## GaTe, sheet
HSE06@PBE results
theoretical band gap: 2.08 eV

## rutile niobium dioxide
PBEsol results
density of states at the Fermi level: 0.517 states/eV per atom

## WS2 (P63/mmc), +1% biaxial strain in the (0001) plane
GFN1-xTB (tight binding) results
remark: without LO-TO splitting
highest zone-center phonon: 444 cm-1
expt.: unstrained WS2 (P63/mmc): highest zone-centre phonon 438.3 cm⁻¹ (powder, 300 K, infrared reflectance)

## CsRb3I2Br2 (I4/mmm, tetragonal)
SevenNet-0 (machine-learned potential) results
elastic constant C44: 0.72 GPa
Poisson's ratio (Hill average): 0.387
longitudinal speed of sound in a polycrystal: 2.143 km/s
transverse speed of sound in a polycrystal: 0.921 km/s
elastic Debye temperature: 83.90 K